[DFT-PBEsol] WTiSi2 (P-6m2): atomic volume = 14.6 Å³/atom
[PET-OMat-S (machine-learned potential)] FeBC (P63mc, hexagonal), +1% (11-20) biaxial strain: atomic volume = 7.9 Å³/atom
[PBEsol+U] wurtzite cadmium monosulfide (P63mc, hexagonal): atomic volume = 24.9 Å³/atom [experiment: volume = 25.12 Å³/atom (diffraction)]
[MACE-MPA-0+D3(BJ) (machine-learned potential)] InScN2 (P3m1), -1% uniaxial strain along [1-100]: atomic volume = 14.8 Å³/atom
[PET-MAD-S 1.6 (machine-learned potential)] aluminum orthoniobate (AlNbO4) (Imm2, orthorhombic), +2% (001) biaxial strain: atomic volume = 16.7 Å³/atom
[PET-OMat-S (machine-learned potential)] Li2Be2CTe (P4mm, tetragonal), pressure: 5 GPa: atomic volume = 12.0 Å³/atom
[DFT-PBE] ordered CdS0.75Se0.25 (P-43m, cubic): atomic volume = 27.0 Å³/atom
[DFT-PBEsol] CdPb2Se2Te (Imm2, orthorhombic): atomic volume = 28.1 Å³/atom
[DFT-PBE] body-centered cubic gold: atomic volume = 17.9 Å³/atom [experiment: Au (Fm-3m): volume = 16.88 Å³/atom (293 K, diffraction)]
[EAM (force field)] Ni3Cu5 (P2/m, monoclinic): atomic volume = 11.5 Å³/atom
[Buckingham (force field)] rutile TiO2 (P42/mnm), at 10 GPa: atomic volume = 9.7 Å³/atom [experiment: TiO2 (P42/mnm) at ambient pressure: volume = 10.38 Å³/atom (diffraction)]
[GFN1-xTB (tight binding)] aluminum monophosphide (AlP) (P63/mmc, hexagonal): atomic volume = 29.3 Å³/atom
[DFT-r2SCAN] K2TaNbO6 (P4mm), -2% biaxial strain in the (001) plane: atomic volume = 12.7 Å³/atom
[r2SCAN+D3(BJ)-ATM] copper(I) gallium oxide (CuGaO2) (P3m1, trigonal): atomic volume = 11.8 Å³/atom [experiment: CuGaO2 (R-3m): volume = 11.32 Å³/atom (diffraction)]
[rev-vdW-DF2] Ru3HgC (Pm-3m, cubic) (remark: doubtful): atomic volume = 13.6 Å³/atom
[PET-OMat-S (machine-learned potential)] lithium manganese arsenate (LiMnAsO4) (Pnma, orthorhombic), uniaxially strained by +0.5% along [001] (remark: not the ground state): atomic volume = 12.1 Å³/atom